DFT results

When YSb (Fm-3m) is measured, a = 6.165 Å (NaCl type). According to revTPSS, rock-salt yttrium antimonide has a lattice constant a of 6.164 Å.
When CdSb (Pbca) is measured, a = 6.47 Å (300 K, on the paper's own axes). At the revTPSS level, CdSb [Pbca] shows a lattice constant a of 6.449 Å, a b of 8.312 Å and a lattice constant c of 8.536 Å.
In experiments on V2FeO4 (Fd-3m), a = 8.49 Å (H1_1 (spinel type), diffraction). According to PBE0, spinel V2FeO4 has a lattice constant a of 8.455 Å.
Experimentally, Dy (P63/mmc) has a = 3.59, c = 5.647 Å (hcp). According to HSE06, hcp Dy [P63/mmc] has a lattice constant a of 3.623 Å and a lattice constant c of 5.798 Å.
When ZnFe2O4 (Fd-3m) is measured, a = 8.441 Å (spinel, X-ray powder diffraction). At the B3LYP level, franklinite (zinc ferrite) shows a lattice constant a of 8.513 Å.
At the MS2 level, SnTiRh2 [I4/mmm, No. 139] shows a lattice constant a of 4.094 Å and a lattice constant c of 7.327 Å.
In experiments on TiCoSb (F-43m), a = 5.882 Å (half-Heusler, MgAgAs type, ceramic, 300 K, X-ray powder diffraction with Ge standard). According to revTPSS, half-Heusler TiCoSb [F-43m] has a lattice constant a of 5.821 Å.
Experimentally, ZrCl3 (P63/mcm) has a = 6.38 Å (β-TiCl3 type, X-ray diffraction). At the revPBE+D3 level, zirconium trichloride [P63/mcm, No. 193] shows a lattice constant a of 6.259 Å and a lattice constant c of 6.003 Å.